{"formula": "La2Br3Cl3", "sg": "P-6, no. 174", "case": "superlattice, 3/3 stacking", "xc": "MACE-MPA-0 (machine-learned potential)", "volume [Å³ per atom]": 29.8}
{"formula": "AuAg", "sg": "P4/mmm, no. 123", "case": "superlattice, 3/3 stacking", "xc": "EAM (force field)", "volume [Å³ per atom]": 17.0}
{"formula": "VAl2SbO8", "sg": "P3m1, no. 156", "case": "superlattice, 1/1 stacking", "xc": "PET-OMat-S (machine-learned potential)", "volume [Å³ per atom]": 22.9}
{"formula": "W2ZrHfN4", "sg": "P-3m1, no. 164", "case": "superlattice, 1/1 stacking", "xc": "PBE", "volume [Å³ per atom]": 11.1}
{"formula": "molybdenum sulfoselenide (MoSeS)", "sg": "Pm, no. 6", "case": "superlattice, 1/1 stacking", "xc": "MACE-MPA-0+D3(BJ) (machine-learned potential)", "volume [Å³ per atom]": 18.8}
{"formula": "alpha-beryllium dibromide", "xc": "SevenNet-0+D3(BJ) (machine-learned potential)", "volume [Å³ per atom]": 26.3, "measured": "volume = 26.77 Å³/atom (diffraction)"}
{"formula": "AlGa2InAs2P2", "sg": "Pm, no. 6", "case": "superlattice, 3/3 stacking", "xc": "PBEsol", "volume [Å³ per atom]": 22.7}
{"formula": "CdZnMg2O4", "sg": "P-4m2, no. 115", "case": "superlattice, 2/2 stacking", "xc": "PBEsol", "volume [Å³ per atom]": 12.8}